Compound; Space group; System; expt.; Functional; Volume [Å³ per atom]
SiO2; P6222; +2% biaxial strain in the (11-20) plane; unstrained SiO2 (P6222): volume 13.23 Å³/atom (diffraction); r²SCAN; 13.9
Mg₅CuO₆; Cm; -; -; PBEsol; 11.0